Computed values

- LaZnGa (space group P4/nmm): optB88-vdW DOS within ~0.2 eV of EF 0.749 states/eV per atom
- Pt3Rh (space group Pm-3m): rSCAN DOS within ~0.2 eV of EF 1.728 states/eV per atom, ⟨vF⟩ 3.533 10⁵ m/s
- HfMoGaC (space group P-3m1): r2SCAN meta-GGA formation enthalpy -0.52 eV atom⁻¹
- PoO₂ (space group Fm-3m), under biaxial strain of +1% in the (001) plane: DFT (PBEsol) strain energy 3.153 meV atom⁻¹, average in-plane stress (tensile positive) 3.700 GPa
- Ti₂C (space group P4₂/mnm): MACE-MPA-0 (machine-learned potential) formation enthalpy -0.69 eV atom⁻¹
- Mg₂NiZn (space group Fm-3m): DFT (PBEsol) elastic tensor component C44 70.19 GPa, Drude plasma energy ħω_p averaged over directions 7.124 eV, direction-averaged ρλ 8.606 10⁻¹⁶ Ω m², Poisson's ratio from the Hill-averaged bulk and shear moduli 0.304
- FrLiCuPo₂ (space group I-4m2): HSE06 hybrid DFT DOS within ~0.2 eV of EF 0.336 states/eV per atom, elastic tensor component C11 20.86 GPa, elastic tensor component C12 23.76 GPa, elastic tensor component C13 15.16 GPa, elastic tensor component C33 31.64 GPa, elastic tensor component C44 14.74 GPa
- Zr₂NbVN₄ (space group Pmm2): r2SCAN meta-GGA mass density 7.275 g/cm³, average nearest-neighbor distance 2.209 Å, cell parameter a 3.043 Å, b-axis lattice constant 5.447 Å, unit-cell parameter c 5.264 Å, average V-site bond length (6 nearest neighbors) 2.199 Å
- Ag₂Rh₃Zn (space group P4/mmm): WC magnetic moment per atom 0.09 μ_B/atom
- GdYIr₃Ga (space group R3m), at 4 GPa: r2SCAN meta-GGA softest optical mode frequency at q = 0 (negative if unstable) 57.20 cm-1
- ZrTe₂ (space group Fd-3m), same cell size and shape as TiTe₂: MACE-MPA-0 (machine-learned potential) softest optical mode frequency at q = 0 (negative if unstable) 51.30 cm-1
- MgOsO₄ (space group Pnc2): DFT (PBEsol) B0 166 GPa
- CoAu₂CuSn₂ (space group Immm): PET-OMat-S (machine-learned potential) (remark: not the ground state) formation enthalpy -0.03 eV atom⁻¹
- Cu2ZnGeS3Te (space group Cm): N12 volume per atom 20.1 Å³/atom
- zinc-blende BAs, shear strain of +1.12% between the [110] and [001] directions: PBEsol on HSE06 bands + SOC isotropically averaged electron mobility μe at room temperature 1435 cm²/(V s), isotropically averaged hole mobility (T = 300 K) 3273 cm²/(V s)
- Si₂GeP₄ (space group Imma): r²SCAN+rVV10 volume per atom 17.6 Å³/atom
- MgIn₂Te₄ (space group P-42m): r2SCAN meta-GGA conduction-band effective mass 0.15 mₑ
- In₄Ge₂TeS (space group I-4): MACE-MPA-0 (machine-learned potential) volume per atom 30.9 Å³/atom
- CsCl-type RhAl, (110) biaxial strain, ε∥ = -3%, ε⊥ = 0: HSE06 hybrid DFT (remark: without LO-TO splitting) highest optical phonon frequency at Γ 348 cm-1
- InGaTe (space group P3m1), uniaxially strained by -1% along [0001]: vdW-DF3-opt2 volume per atom 28.0 Å³/atom
- Ga2PSb (space group R3m), +2.4% uniaxial strain along [0001], other dimensions held: BEEF-vdW calculated energy band gap 0.00 eV
- Bi₂Se₂Te (space group Immm): r²SCAN+SOC (remark: doubtful: it includes the strain energy of another functional's geometry) formation enthalpy -0.19 eV atom⁻¹; vs lab value: Bi2Se2Te (R-3m): formation enthalpy = -128 kJ/mol
- LiCaBO₃ (space group P-1): DFT (PBEsol) (remark: doubtful) reciprocal of the direction-averaged inverse hole effective mass 3.393 mₑ
- Ca₂AsSb₂ (space group Immm): HSE06 hybrid DFT softest optical mode frequency at q = 0 (negative if unstable) 72.40 cm-1
- Na₂SrSnS₄ (space group I-42m): HSE06 hybrid DFT calculated minimum direct energy gap 3.551 eV; vs lab value: Na2SrSnS4 (R3c): band gap = 3.12 eV (powder, optical absorption edge)
- Cs₂PdS₂ (space group Immm): PET-OMAD-S (machine-learned potential) (remark: without LO-TO splitting) highest optical phonon frequency at Γ 313 cm-1
- Al2AsSb (space group Pmm2), on the lattice of Ga2AsSb: HSE06 hybrid DFT calculated energy band gap 1.21 eV
- Ge3N4 (space group P31c): WC calculated energy band gap 2.28 eV
- V2MoP3 (space group R32): r2SCAN meta-GGA volume per atom 13.7 Å³/atom
- Cd₃S₂Te (space group P3m1): r2SCAN meta-GGA cell parameter a 4.311 Å, unit-cell parameter c 10.60 Å, mass density 5.149 g/cm³, average nearest-neighbor distance 2.588 Å
- RhAl₃ (space group Cmcm): r2SCAN meta-GGA Debye temperature derived from elastic moduli 487.3 K
- Ba₃Zr₂PbO₉ (space group P-3m1): DFT (PBEsol) softest optical mode frequency at q = 0 (negative if unstable) 30.26 cm-1, average high-frequency dielectric constant 5.090, direction-averaged n(0) 2.256, refractive index difference ne − no -0.003